Calculated properties

formula, symmetry, system, functional, remark, result, observed
HfNb6P4 (hafnium niobium phosphide), "P-6m2, No. 187", -, MACE-MPA-0 (machine-learned potential), -, lowest optical-branch frequency at the BZ center (negative for an imaginary mode) 65.88 cm⁻¹, -
HfPd3Si4 (hafnium palladium silicide), "Pm, No. 6", -, PBEsol, -, atomic volume 15.9 Å^3/atom, -
C12H12N2Te2, "P-1, No. 2", at 3 GPa, r²SCAN+D3(BJ)-ATM, -, me* 0.90 m_0, -
SrRhO6I, "P312, No. 149", -, SevenNet-0+D3(BJ) (machine-learned potential), -, bulk modulus K 89 GPa, -
Cd2Hg2S3Se, "Pm, No. 6", "biaxial ε∥ = -1.5%, (010) plane", HSE06, -, calculated Eg (direct) 1.014 eV; elastic strain energy 3.471 meV atom⁻¹; mean in-plane stress σ∥ (positive = tensile) -1.320 GPa, -
Si5Ge6C, "P3m1, No. 156", +1.5% uniaxial strain parallel to [0001], GFN1-xTB (tight binding), -, atomic volume 21.6 Å^3/atom, -
TiTa2Mo5 intermetallic, "I4/mmm, No. 139", -, HSE12, -, calculated energy gap 0.00 eV, -
rock-salt RbF, "Fm-3m, No. 225", +2% uniaxial strain parallel to [110], PET-OMat-S+D3(BJ) (machine-learned potential), -, atomic volume 22.9 Å^3/atom, unstrained RbF (Fm-3m): volume 22.43 Å³/atom (diffraction)
InGa2Al3As6 (indium gallium aluminum arsenide), "P3m1, No. 156", -0.8% uniaxial strain parallel to [11-20], r2SCAN, -, harmonic mean of the directional hole effective masses 0.270 m_0; elastic strain energy 0.549 meV atom⁻¹; applied uniaxial stress (σ > 0 for tension) -0.911 GPa, -
MoTi2NbN4 (molybdenum titanium niobium nitride), "R3m, No. 160", -, SevenNet-0 (machine-learned potential), -, atomic volume 10.2 Å^3/atom, -
Lu2TeS, "R-3m, No. 166", -, r2SCAN, -, E_f -1.69 eV atom⁻¹, -
TiZr3SSe7, P3m1, -, r2SCAN, -, calculated Eg (direct) 0.401 eV, -
Ge2Sn3S2Se8, P3m1, -, rev-vdW-DF2, -, atomic volume 24.1 Å^3/atom, -
Ba2CaNAs, "P4/mmm, No. 123", -, B1WC, -, calculated Eg (direct) 0.338 eV, -
Y2FeAu intermetallic, "P4/mmm, No. 123", -, PBEsol, -, atomic volume 20.3 Å^3/atom, -
Ta3Nb4 intermetallic, "I4/mmm, No. 139", -, PBEsol, -, lowest optical-branch frequency at the BZ center (negative for an imaginary mode) 39.32 cm⁻¹, -
Ag2ZnGeS2Se2, "Fmm2, No. 42", -, r2SCAN, -, atomic volume 23.1 Å^3/atom, -
Ca4Au2O (calcium gold oxide), "P21/m, No. 11", -, PBEsol, -, calculated energy gap 0.00 eV, -
Ga4AlAsBi4, "Imm2, No. 44", -, LDA, doubtful: it includes the strain energy of another functional's geometry, E_f 0.02 eV atom⁻¹, -
PbSi6C3Ge4, R3m, -, vdW-DF2, -, calculated energy gap 0.00 eV, -
C14H10As4, "P-1, No. 2", -, r²SCAN+D4, -, me* 0.57 m_0, -
ZrP12 (zirconium phosphide), "Fm-3m, No. 225", -, r²SCAN+rVV10+SOC, -, E_f 0.79 eV atom⁻¹, -
Nb2WVS8, Pmm2, -, r²SCAN+D3(BJ), doubtful, spin polarisation of the electronic states near the Fermi level -28.26 %, -
Ni4Cu3, I4/mmm, +1.5% biaxial strain in the (001) plane, r2SCAN, -, total magnetic moment per atom 0.36 μB/atom, -
LuGa3C3 (lutetium gallium carbide), "Cc, No. 9", -, r2SCAN, -, E_f 0.19 eV atom⁻¹, -
BaTiS4 (barium titanium sulfide), "C2/c, No. 15", -, MACE-MPA-0 (machine-learned potential), without LO-TO splitting, maximum zone-center phonon frequency (no LO-TO splitting) 470 cm⁻¹, -
LiMnO4 (lithium manganese oxide), "Cmcm, No. 63", -, HSE06, -, a-axis lattice constant 5.478 Å; lattice parameter b 8.390 Å; lattice parameter c 6.519 Å; crystallographic density Dx 2.791 g/cm³; average nearest-neighbour interatomic distance 1.666 Å, "a = 5.514, b = 8.398, c = 6.359 Å (diffraction, on the paper's own axes)"
Fe2Co9Pd, P3m1, -, MACE-MPA-0 (machine-learned potential), without LO-TO splitting, maximum zone-center phonon frequency (no LO-TO splitting) 240 cm⁻¹, -
HfTiPt9In, I4/mmm, -, optPBE-vdW, -, DOS within ~0.4 eV of EF 0.447 states/eV per atom, -
Mn4NiGa5 intermetallic, "P4/mmm, No. 123", in the Mn4NiAl5 lattice, r2SCAN, -, calculated energy gap 0.00 eV, -
Ge, "Im-3m, No. 229", -, GW (G0W0 from PBE), -, calculated energy gap 0.00 eV, -
BaGd2Se3 (barium gadolinium selenide), "C2/m, No. 12", "(100) in-plane biaxial strain of +1.6%, no out-of-plane cell relaxation", r2SCAN, -, calculated energy gap 0.00 eV, -